Computed values

Formula  Space group  Theory  Volume [Å3/atom]  experiment
Cu3Zr5Te12  P2/m  DFT (r2SCAN)  29.9  -
LiInI₄  I4̄  DFT-LDA  36.5  LiInI4 (P21/c): volume 40.04 Å³/atom (diffraction)
Mg₂ThSiN₄  I4̄2m  DFT (r2SCAN)  12.2  -
LaNiAs  P-6m2  DFT (PBE)  20.8  -
Sb₂OF₄  Cm  r2SCAN+D3  16.4  -
Li₄MgP₂  Pmm2  DFT (r2SCAN)  15.4  -
Ta2WOs  P4/mmm  DFT (r2SCAN)  16.4  -
MoAl₅  R3̄c  DFT (r2SCAN)  15.2  volume 15.47 Å³/atom (diffraction)
Na₆CdTe₄  P6₃mc  r2SCAN+rVV10  30.8  -
Hf₂Au₂GaAl  P4̄m2  hybrid DFT (HSE06)  20.3  -
PbLaO2Br  Cmcm  hybrid DFT (HSE06)  21.7  -
BaSrO₂  R3̄m  HSE06+D3  18.4  -
Ba₃TaCuAs₄  P2₁2₁2₁  hybrid DFT (HSE06)  29.3  -
CuAs₂Cl  R3m  DFT (r2SCAN)  22.3  -
Ni₂Cu₂Al  I4/mmm  DFT (r2SCAN)  11.3  -
MgGa₂Te₄  I4̄  DFT (r2SCAN)  32.6  -
LaRu₄Ir₄Ga₈  I4/mmm  DFT (r2SCAN)  15.2  -
Na2MgSiS4  I-4  DFT (r2SCAN)  23.1  -
Zr6CuTe2  P-62m  DFT (r2SCAN)  21.5  -
BaPdAs₂  Pmma  r2SCAN+rVV10  27.0  -
RaCa₂  P6₃/mmc  DFT (r2SCAN)  55.1  -
LuAlF₆  R3̄  DFT (r2SCAN)  14.1  -
Rb₂HfAs₂  Ibam  r2SCAN+rVV10  35.6  -
ullmannite-type PdSbS  -  DFT (r2SCAN)  20.3  -
hexagonal LaBr₃  -  r2SCAN+rVV10  30.9  volume 30.98 Å³/atom (diffraction)
In₄AlF₇  I4̄  optB86b-vdW  20.4  -
MgZnSbN3  Cmc21  r2SCAN+rVV10  13.1  -
CaAg10P2  I4/mmm  DFT (r2SCAN)  17.9  -
chalcopyrite-type LiPN₂  -  DFT (r2SCAN)  9.3  volume 9.31 Å³/atom (diffraction)
LaBiI₂F  P3̄m1  DFT (r2SCAN)  34.7  -
Y₂CoRhB₄  Pmc2₁  DFT (r2SCAN)  12.0  -
cristobalite-type BAsO₄  -  DFT (r2SCAN)  11.4  volume 11.26 Å³/atom (diffraction)